InTi$_3$ (Pm$\bar{3}$m, cubic), spin-unpolarized | r2SCAN | density: 5.98 g/cm³ | cohesive energy: 4.26 eV/atom | states at Fermi level: 0.959 per eV per atom
HoThSbO2 (I4mm) | r2SCAN | density: 9.32 g/cm³ | energy above competing phases: 14 meV/atom
As$_2$Ba$_4$Ge$_3$Li$_3$ (Pmm2, orthorhombic) | r2SCAN, from the Fermi surface | mean plasma frequency: 1.56 eV
Mg2ScTaO6 (R3), gap: G0W0 | the Bethe-Salpeter equation (on r2SCAN's bands, from G0W0's gap) | calculated photon energy of the first bright exciton (counted from G0W0's gap): 5.89 eV
AlHoOSi (P4/nmm, tetragonal) | r2SCAN (remark: 4f moments left out) | net moment: 0.0 μB per atom
potassium tetrabromoaluminate (I4$_1$/a, tetragonal) | r2SCAN+rVV10 | density: 3.28 g/cm³ | energy above competing phases: 20 meV/atom | cohesive energy: 3.32 eV/atom
Cs3PdC2 (P6322) | r2SCAN | density: 3.82 g/cm³ | cohesive energy: 3.56 eV/atom | states at Fermi level: 0.204 per eV per atom
BrCaCdSb (P$\bar{3}$m1, trigonal) | HSE06+D3 | net moment: 0.0 μB per atom
ordered Ge$_{0.8}$Si$_{0.2}$ (I4$_1$/a, tetragonal) | HSE06 | calculated band gap: 1.1 eV [lab value: Ge0.8Si0.2 (diamond, random alloy, Fd-3m): band gap 0.85 eV (300 K)]
LiHf2VN4 (I-4m2) | PBEsol | largest atomic moment: 0.78 μB | magnetisation: 0.00 T | size of the spin polarisation at Fermi level: 0.0 %
C$_2$CsLaN$_4$ (R$\bar{3}$m, rhombohedral) | r2SCAN | highest vibration at Γ, without the longitudinal shift: 2190 cm⁻¹
chalcopyrite MgSnAs2 (I-42d) | r2SCAN | density: 4.40 g/cm³ | cohesive energy: 3.09 eV/atom